First-principles data

1. Cr4BeGaSi2 (I4/mcm): r2SCAN meta-GGA formation enthalpy -0.07 eV/atom
2. orthorhombic CaFe<sub>2</sub>O<sub>5</sub>Pb (Amm2): r2SCAN meta-GGA formation enthalpy -1.90 eV/atom
3. hexagonal GdN<sub>2</sub>Ta (P6<sub>3</sub>/mmc): r2SCAN meta-GGA formation enthalpy -1.54 eV/atom
4. hexagonal AlHf<sub>2</sub>V<sub>3</sub> (P6<sub>3</sub>/mmc): DFT (PBE) formation enthalpy -0.14 eV/atom
5. cubic CoFeLuTi (F-43m): r2SCAN meta-GGA formation enthalpy -0.04 eV/atom
6. KMnO2 (No. 12): r²SCANh formation enthalpy -1.96 eV/atom
7. tetragonal ClOYb (P4/nmm): r2SCAN meta-GGA formation enthalpy -3.01 eV/atom [lab value: ClOYb (R-3m): formation enthalpy = -962 kJ/mol, or -3.32 eV/atom (298 K)]
8. LiCrS2 (Fd-3m): r²SCAN+rVV10 formation enthalpy -1.29 eV/atom
9. tetragonal ClOY: DFT (PBE) formation enthalpy -3.09 eV/atom [lab value: formation enthalpy = -1020 kJ/mol (powder, 298 K, oxide melt drop solution calorimetry)]
10. BiB2AsO6 (P21): HSE06 hybrid DFT formation enthalpy -1.84 eV/atom
11. monoclinic KO<sub>5</sub>TaTi (C2/m): r2SCAN meta-GGA formation enthalpy -3.05 eV/atom
12. tetragonal Al<sub>2</sub>H<sub>7</sub>K (P4/mmm): DFT (PBEsol) formation enthalpy -0.10 eV/atom